Calculated properties

r2SCAN predicts that Cu2SiO3 (Cmc21) has an a-axis lattice thermal conductivity at 300 K (r2SCAN, phonon BTE) of 4.79 W/m-K, a κ_lat,b (300 K, BTE, r2SCAN) of 2.82 W/m-K, a lattice thermal conductivity along the c axis at 300 K (BTE, r2SCAN) of 3.59 W/m-K, a Λ50 at 300 K (phonon BTE, r2SCAN) of 5.9 nm, an isotopically pure average lattice thermal conductivity at 300 K (r2SCAN, BTE) of 3.75 W/m-K and a τ_4ph⁻¹/τ_tot⁻¹ for heat-carrying modes (r2SCAN-BTE, T = 300 K) of 19.7 %. r2SCAN gives TbAgOSe (P4/nmm) a bulk modulus B0 of 85 GPa. HSE06 without dispersion (on r2SCAN+D4's structures) predicts that HfTe3 (P21/m) (scheme: MBD-FI, parts: layers) has a HSE06 exfoliation energy without dispersion correction of 3.0 meV Å⁻². In the lab, SiO2 (phase not stated) shows a static permittivity of 3.9. r2SCAN gives moganite (silicon(IV) oxide) (C2/c) a static k value of 4.4. In the lab, Cu8GeS6 (Pmn21) shows a density of 5.24 g/cm³ (α, experimental density). r2SCAN gives orthorhombic Cu8GeS6 a density of 5.40 g/cm³, a signed distance to the hull of all other phases (positive above) of 71 meV/atom and an atomisation energy per atom of 3.76 eV atom⁻¹. r2SCAN gives Ta3Sb (Pm-3n) a density of 15.08 g/cm³, a signed distance to the hull of all other phases (positive above) of -7 meV/atom, an atomisation energy per atom of 6.77 eV atom⁻¹ and a density of states at the Fermi level of 0.30 per eV per atom. r2SCAN+rVV10 gives a (011)-oriented surface of K2TeS2 (Cmc21) a surface energy σ of 0.37 J m⁻². HSE06 predicts that AgZn3GaS5 (C2221) has a computed bandgap energy of 2.66 eV. r2SCAN predicts that Sc2Pd3Si2 (Pbam) has a density of 6.85 g/cm³, a signed distance to the hull of all other phases (positive above) of -3 meV/atom, an atomisation energy per atom of 5.22 eV atom⁻¹ and a density of states at the Fermi level of 0.30 per eV per atom. r2SCAN predicts that a (40-1)-oriented surface of monoclinic dysprosium sesquioxide has a surface energy σ of 1.23 J m⁻². r2SCAN predicts that ordered Ga0.5Al0.5Sb (P-4m2) has a computed Kane energy EP of the lowest direct interband transition of 9.99 eV. r2SCAN gives Ta4GaC3 (P63/mmc) a bulk modulus B0 of 254 GPa. r2SCAN predicts that Th2GeBr2 (R-3m) has a hyperbolic bandwidth of 1.04 eV, a chroma of 9, a CIELAB lightness of 54, a color coordinate a* of 7, a b* color value (+ yellow, − blue) of -6 and a lowest of the three principal plasma energies of 0.13 eV. r2SCAN+rVV10 gives a (001)-oriented surface of BaPbCl2F2 (P4/nmm) an ionization potential of 7.38 eV. r2SCAN+rVV10 gives Ca3Bi4 (Cmcm) a G of 15 GPa and a Young's modulus E of 40 GPa. r2SCAN+rVV10 gives silver tetrachloroaluminate (I-4) a density of 2.88 g/cm³, a signed distance to the hull of all other phases (positive above) of 14 meV/atom and an atomisation energy per atom of 3.48 eV atom⁻¹. r2SCAN+rVV10 gives a (110)-oriented surface of brownmillerite C2A (remark: may be polar) a surface energy σ of 2.50 J m⁻². Boltzmann equation in r2SCAN+U gives nickelous sulfate (Cmcm) (remark: without scattering by spins) a ratio of maximum to minimum directional lattice thermal conductivity at 300 K from the Boltzmann transport equation with r2SCAN+U of 1.40, a lattice thermal conductivity κl along the lowest-conductivity direction, calculated with r²SCAN+U at 300 K of 9.43 W/m-K and a directionally averaged κL at 300 K (BTE, r2SCAN+U) of 10.71 W/m-K. r2SCAN gives Cu2CdSnTe2Se2 (C2) (temperature: 300) (remark: without scattering by electrons) a lattice thermal conductivity along the most conductive direction at 300 K (BTE, r2SCAN) of 4.32 W/m-K, an isotopically pure average lattice thermal conductivity at 300 K (r2SCAN, BTE) of 4.13 W/m-K, an a-axis lattice thermal conductivity at 300 K (r2SCAN, phonon BTE) of 3.85 W/m-K, a κ_lat,b (300 K, BTE, r2SCAN) of 4.25 W/m-K and a lattice thermal conductivity along the c axis at 300 K (BTE, r2SCAN) of 4.32 W/m-K. In experiments on Cu2O (Pn-3m), the thermal conductivity is 5.58 W/(m K) (cuprite, 299 K) and the thermal conductivity is 5 W/(m K) (300 K). r2SCAN gives cuprite (red copper oxide) an a-axis lattice thermal conductivity at 300 K (r2SCAN, phonon BTE) of 3.86 W/m-K, a κ_lat,b (300 K, BTE, r2SCAN) of 3.86 W/m-K, a lattice thermal conductivity along the c axis at 300 K (BTE, r2SCAN) of 3.86 W/m-K, a Λ50 at 300 K (phonon BTE, r2SCAN) of 6.3 nm, an isotopically pure average lattice thermal conductivity at 300 K (r2SCAN, BTE) of 3.91 W/m-K and a τ_4ph⁻¹/τ_tot⁻¹ for heat-carrying modes (r2SCAN-BTE, T = 300 K) of 27.0 %. r2SCAN+rVV10 predicts that a (10-17)-oriented surface of ordered PbTe0.5Se0.5 (R-3m) has a surface energy σ of 0.44 J m⁻². optB86b-vdW predicts that Y2B3C2 (Cmmm) has a density of 4.63 g/cm³, a signed distance to the hull of all other phases (positive above) of 7 meV/atom and a density of states at the Fermi level of 0.32 per eV per atom. phonons alone in r2SCAN, at 300 K gives Tc2Al (I4/mmm) an electron mean free path λ at 300 K (r2SCAN, with any SOC correction) of 9.7 nm and a phonon-limited electrical resistivity at 300 K of 14.26 μΩ·cm. r2SCAN gives SrSmAl4 (F-43m) a heat of formation of -0.40 eV atom⁻¹.